Calculated properties

Formula, Space group, System, Method, Remark, Result, measured
PbCrO4, P21/c, on the r2SCAN structure, G₀W₀@r2SCAN, -, calculated electronic band gap 3.2 eV, "band gap 2.3 eV (monazite, monoclinic P21/n, optical absorption)"
CuInSe₂, P3m1, -, r2SCAN+rVV10, -, per-axis rms displacement of Cu atoms from equilibrium at 298 K 0.149 angstrom; per-axis rms displacement of In atoms from equilibrium at 298 K 0.120 angstrom; per-axis rms displacement of Se atoms from equilibrium at 298 K 0.117 angstrom, -
CuAuTeSe3, P21/m, electrons, r2SCAN+SOC, "The undoped crystal's own electrons and holes change the coefficient by 10 μV/K or more up to 10¹⁹ per cm³ at 300 K, up to 10²⁰ at 600 K and up to 10²⁰ at 900 K, and the second set's often at heavier doping and lower temperature too. Those values hang on the gap, and on giving electrons and holes the same relaxation time. r2SCAN usually makes a gap too narrow. HSE06 gives these bands a gap of 0.37 eV", "Seebeck coefficient (1e+21 cm⁻³ doping, 300 K) -28 μV K⁻¹", -
In₃IrLaMg, Pmma, iridium-193 Mössbauer spectra, DFT (r2SCAN), -, Mössbauer quadrupole splitting of iridium 0.97 mm/s; electric field gradient V_zz at Ir 6.25 ×10²¹ V/m²; Ir-site field-gradient asymmetry parameter 0.23, -